First-principles data

crystal, symmetry, system, lab value, functional, remark, result
monoclinic C1 O4 Si1, #3, "biaxial ε∥ = +1.5%, (001) plane", -, SevenNet-0 (machine-learned potential), -, "strain energy 2.430 meV atom⁻¹; average in-plane normal stress (+ tensile, − compressive) 2.563 GPa"
Ge1 Se4 Sn1, -, two-dimensional structure, -, r2SCAN, -, ionization energy 6.12 eV
trigonal O3 Y2, #164, cell parameters taken from La2O3, "unstrained O3 Y2 (Ia-3): highest zone-centre phonon = 592 cm⁻¹ (powder, Raman)", PBE, without LO-TO splitting, ω_max(Γ) 406 cm-1
tetragonal C1 Cr2 N1 Nb2, #99, "biaxial ε∥ = -0.75%, (001) plane", -, r2SCAN, -, "mean density of states in a window of roughly ±0.2 eV centred on EF 0.381 states/eV per atom; strain energy 2.674 meV atom⁻¹; average in-plane normal stress (+ tensile, − compressive) -5.220 GPa"
Mo1 Nb1 S3 Se1, -, two-dimensional structure, -, PBEsol, -, mean nearest-neighbour distance 2.431 Å; geometric thickness (center to center of the outermost atoms) 3.258 Å; unit-cell edge length a 3.265 Å; lattice constant b 5.653 Å; average nearest-neighbor distance at the 6-coordinate Nb site 2.482 Å
rock-salt LuBi, Fm-3m, -0.8% uniaxial strain along [111], -, PBEsol+D3(BJ), -, mean density of states in a window of roughly ±0.2 eV centred on EF 0.153 states/eV per atom; avg. Fermi velocity vF 8.076 10⁵ m/s; strain energy 0.411 meV atom⁻¹; tension-positive uniaxial stress -0.532 GPa
hexagonal Al3 As3 Mn6 Zr1, #187, "+4.5% biaxial strain in (0001), no Poisson relaxation", -, PBEsol, -, mean nearest-neighbour distance 2.574 Å; smallest first-neighbour distance of arsenic 2.530 Å; first-shell As bond distance (max.) 2.897 Å
trigonal C3 Nb4 V2, #164, -, -, PBE, doubtful, mean density of states in a window of roughly ±0.2 eV centred on EF 0.540 states/eV per atom
zincblende SiC, -, "biaxial ε∥ = +3%, (111) plane", "unstrained SiC (zincblende, F-43m): electron mass = 0.31 m_e", PBE, -, electron effective mass 0.30 mₑ
tetragonal Al3 W1, #139, -, -, PBEsol, without LO-TO splitting, ω_max(Γ) 374 cm-1
orthorhombic Au2 Cu1 In1 Sn4, #31, at a pressure of 1.5 GPa, -, PBEsol, -, mean density of states in a window of roughly ±0.4 eV centred on EF 0.387 states/eV per atom
hexagonal Mo1 N2 Nb1, #187, at a pressure of 5 GPa, -, PBEsol, -, mean density of states in a window of roughly ±0.2 eV centred on EF 0.428 states/eV per atom; avg. Fermi velocity vF 5.078 10⁵ m/s
lithiophilite (LiMnPO4), -, "biaxial ε∥ = -2.4%, (001) plane", "LiMnPO4 (olivine, Pnma): a = 10.456 Å (powder XRD, on the paper's own axes); unstrained LiMnPO4 (lithiophilite, Pnma): density = 3.34 g/cm³ (specific gravity)", PBE, -, unit-cell edge length a 10.28 Å; lattice constant b 6.004 Å; cell length c 4.848 Å; density 3.481 g cm⁻³; mean nearest-neighbour distance 1.709 Å; smallest first-neighbour distance of phosphorus 1.535 Å
trigonal Al1 Ga2 N3, #156, -, -, rVV10, -, volume per atom 11.6 Å3/atom
monoclinic Ge1 O8 Ti1 Zr2, #8, -, -, PET-MAD-S 1.6 (machine-learned potential), -, volume per atom 13.2 Å3/atom
CoNiSi4, R-3m, +0.5% biaxial strain in the (10-10) plane, -, revPBE, -, mean density of states in a window of roughly ±0.2 eV centred on EF 0.182 states/eV per atom